## Hg4MgSeTe4 (Imm2, #44), external pressure of 4 GPa
LDA results
cell volume per atom: 30.1 Å³/atom

## Pt2Ta (I4/mmm, #139)
PET-OMAD-S (machine-learned potential) results
cell volume per atom: 15.9 Å³/atom
experiment: Pt2Ta (Cmcm): volume 15.90 Å³/atom (diffraction)

## Br3ClCu2 (Pm, #6)
BEEF-vdW results
remark: doubtful: it relaxed to a cell whose proportions differ from the given one's by over 8%
cell volume per atom: 28.7 Å³/atom

## F6HfMg (R-3, #148)
r²SCAN results
cell volume per atom: 15.7 Å³/atom

## Ag2GeTe4Zn (I-4, #82)
BEEF-vdW results
cell volume per atom: 32.4 Å³/atom

## Al2InN3 (P-3m1, #164)
PBEsol results
cell volume per atom: 9.7 Å³/atom

## Fr2NbSeCl5 (I4mm), -3% uniaxial strain along [001]
r²SCAN results
cell volume per atom: 33.2 Å³/atom

## AlN3ScY (C2/m, #12)
r2SCAN+SOC results
cell volume per atom: 11.5 Å³/atom

## face-centered cubic platinum, +3% uniaxial deformation along [001]
LDA results
cell volume per atom: 14.8 Å³/atom
experiment: unstrained Pt (Fm-3m): volume 15.09 Å³/atom (diffraction)

## AlCo3Mn2 (Cmmm, #65), +1.5% (100) biaxial strain
HSE06 results
cell volume per atom: 13.7 Å³/atom

## PdPb2 (I4/mcm)
PET-MAD-S 1.6 (machine-learned potential) results
cell volume per atom: 23.6 Å³/atom
experiment: volume 22.95 Å³/atom (diffraction)

## NiV2 (Fmmm, #69), +1% (010) biaxial strain
LDA results
cell volume per atom: 11.6 Å³/atom

## Ba3SnS4O (R3m)
PBEsol+U results
cell volume per atom: 29.4 Å³/atom

## Au7Sn (Fm-3m)
WC results
cell volume per atom: 18.0 Å³/atom

## N3NbRuZr (P6_322, #182)
HSE06 results
cell volume per atom: 10.8 Å³/atom

## B2 ScCu (Pm-3m)
PBEsol results
cell volume per atom: 16.6 Å³/atom
experiment: volume 17.26 Å³/atom (diffraction)

## CaCl2 (R-3m)
r2SCAN+D3(BJ) results
cell volume per atom: 27.5 Å³/atom
experiment: CaCl2 (Pnnm): volume 28.09 Å³/atom (diffraction)

## MoPd4 (I4/m, #87), +1% (001) biaxial strain
r2SCAN-L results
cell volume per atom: 15.2 Å³/atom

## C2SiTi3 (P6_3/mmc, #194)
HISS results
cell volume per atom: 11.7 Å³/atom
experiment: volume 11.89 Å³/atom (diffraction)

## AgAl4CaGe2 (R-3m, #166)
r²SCAN results
cell volume per atom: 20.4 Å³/atom

## AgGaSe2 (AGSe) (P-4m2, #115), +1.6% uniaxial deformation along [110]
r²SCAN results
cell volume per atom: 24.9 Å³/atom
experiment: unstrained AgGaSe2 (I-42d): volume 24.26 Å³/atom (diffraction)

## Pd2In3 (P-3m1)
TM results
cell volume per atom: 19.6 Å³/atom

## CaI2 (P42/mnm)
PBEsol results
cell volume per atom: 41.2 Å³/atom

## HfS4Sn (P-3m1, #164)
rev-vdW-DF2 results
cell volume per atom: 22.7 Å³/atom

## AsBi2PSc4 (P2/m, #10)
r²SCAN results
cell volume per atom: 23.1 Å³/atom

## TiAl (titanium aluminide) (P2_1/m, #11)
rev-vdW-DF2 results
cell volume per atom: 16.0 Å³/atom

## C2HfNb2Ta (P3m1, #156)
PBEsol results
cell volume per atom: 14.2 Å³/atom

## Al6CuLa2Si (P4mm, #99)
HSE06 results
cell volume per atom: 19.9 Å³/atom

## NiB (nickel monoboride) (P2_1/m, #11)
LDA results
cell volume per atom: 7.7 Å³/atom
experiment: NiB (Cmcm): volume 8.02 Å³/atom (diffraction)

## BaPtO3 (barium platinate) (P6_3mc, #186)
SCAN+rVV10 results
cell volume per atom: 15.3 Å³/atom

## Ag3In2Ni (P2/m, #10)
PBEsol results
cell volume per atom: 17.1 Å³/atom

## ZrNbW2Ge2 (P4mm)
HSEsol results
cell volume per atom: 16.6 Å³/atom